Simulation summary

Calculations on RhClI₂ (C2/m) with r2SCAN+D3(BJ) yield a cell volume per atom of 30 Å3/atom.
Calculations on Cs₂TaOBrF₄ (I4mm) with WC yield a cell volume per atom of 23 Å3/atom.
With r2SCAN, we obtain for RbKCd₂Cl₄Br₂ (I4/mmm) a cell volume per atom of 30 Å3/atom.
With PET-OMAD-S (machine-learned potential), we obtain for AlCu (I4₁/amd) a cell volume per atom of 13 Å3/atom. Measurements on AlCu (C2/m) find a volume of 14.03 Å³/atom (diffraction).
Calculations on ZnSiN₂ (R3̄m) (+1% uniaxial strain along [0001]) with r2SCAN yield a cell volume per atom of 9 Å3/atom.
With r2SCAN, we obtain for Al₂AsSb (R3m) (+2% uniaxial strain along [0001]) a cell volume per atom of 26 Å3/atom.
Calculations on CaZnGa₃ (I4̄m2) with r2SCAN+SOC yield a cell volume per atom of 19 Å3/atom.
Calculations on ScZr2MgN (P4/mmm) with r2SCAN yield a cell volume per atom of 18 Å3/atom.
With PBEsol, we obtain for Na3Ta2NbO9 (Cmmm) a cell volume per atom of 12 Å3/atom.
With r2SCAN, we obtain for MgAuZn2Se4 (I-42m) (-1.2% biaxial strain in the (001) plane) a cell volume per atom of 24 Å3/atom.
With optPBE-vdW, we obtain for RuPtO₄ (Cmmm) a cell volume per atom of 11 Å3/atom.
Calculations on Zr3InN (Pmmm) with PBEsol yield a cell volume per atom of 18 Å3/atom.
Calculations on CsMgH₃ (R3̄m) with LDA yield a cell volume per atom of 15 Å3/atom.
Calculations on Cu₂AuSn₂ (P3m1) with PET-OMat-S (machine-learned potential) yield a cell volume per atom of 19 Å3/atom.
With mBEEF, we obtain for KLi₂Sb (R3̄m) a cell volume per atom of 28 Å3/atom.
With PET-OMat-S (machine-learned potential), we obtain for RuIn3 (P42/mnm) (-2.4% biaxial strain in the (110) plane) a cell volume per atom of 22 Å3/atom.
Calculations on HfTeCl2 (R3m) with r2SCAN yield a cell volume per atom of 23 Å3/atom.
With rVV10, we obtain for TaPt₂S₃Se₃ (P3m1) (-2.4% uniaxial strain along [1-100]) a cell volume per atom of 21 Å3/atom.
With PBEsol, we obtain for GaO (Immm) (+3% biaxial strain in the (001) plane) a cell volume per atom of 14 Å3/atom.
With PBEsol, we obtain for Sn₃GeS₈ (P1) a cell volume per atom of 26 Å3/atom.
Calculations on MgZnO2 (P4/nmm) (at 1.5 GPa) with PBEsol yield a cell volume per atom of 9 Å3/atom.
Calculations on Co₂GaGe (Fm3̄m) (+4.5% biaxial strain in the (001) plane) with LDA yield a cell volume per atom of 12 Å3/atom.
Calculations on InN (F-43m) with r2SCAN+D4 yield a cell volume per atom of 15 Å3/atom. Measurements on InN (P63mc) find a volume of 15.39 Å³/atom (diffraction).
Calculations on NaAuTe (P6₃mc) with HSE12s yield a cell volume per atom of 27 Å3/atom. Measurements on NaAuTe (P63/mmc) find a volume of 25.54 Å³/atom (diffraction).
Calculations on Nb₂RuZn (P4/mmm) with OFR2 yield a cell volume per atom of 16 Å3/atom.
With LDA, we obtain for BiSb3S4F4 (Pm) a cell volume per atom of 18 Å3/atom.
With HSE06, we obtain for LaNi4Ge (Cmmm) a cell volume per atom of 15 Å3/atom.
Calculations on BiSbSeTe₂ (P2/m) with r2SCAN+D3(BJ) yield a cell volume per atom of 32 Å3/atom.
With HISS, we obtain for Ga₅P₄Bi (R3m) a cell volume per atom of 22 Å3/atom.
With LDA, we obtain for C₅H₃ClN₂O₂ (P1) (at 4 GPa) a cell volume per atom of 9 Å3/atom. In experiments on C5H3ClN2O2 (P1) at ambient pressure, the volume is 11.50 Å³/atom (100 K, diffraction).
With LDA, we obtain for KSi (P3m1) a cell volume per atom of 32 Å3/atom. Experimentally, KSi (P-43n) has a volume of 31.40 Å³/atom (293 K, diffraction).
With r2SCAN, we obtain for Zn2SnO4 (Cmmm) a cell volume per atom of 12 Å3/atom.